With r²SCAN+SOC, we obtain for GeSb2Se4 (I-4m2, no. 119) (under 1 GPa) a volume per atom of 25.7 Å³ per atom.

Calculations on VW3Si5 (Imm2, no. 44) with DFT-PBEsol yield a net magnetic moment μ of 0.10 μB per atom.

With PBE+D3(BJ), we obtain for tolbachite (CuCl2) (C2/m) a density of 3.478 g/cm³, a mean nearest-neighbour (NN) spacing of 2.284 Å, a lattice parameter a of 6.829 Å, a cell parameter along the b axis of 3.313 Å, a length of lattice vector c of 6.533 Å and a β (conventional cell) of 119.7 °. Experimentally, CuCl2 (C2/m) has a density of 3.386 g/cm³ and a = 6.799, b = 3.294, c = 6.772 Å (monoclinic layered, 2.55 K, neutron powder diffraction, on the paper's own axes).

Calculations on MoW6 (Fmmm, no. 69) (uniaxial strain ∥ [010]: +1.5%) with GFN1-xTB (tight binding) yield a volume per atom of 17.4 Å³ per atom.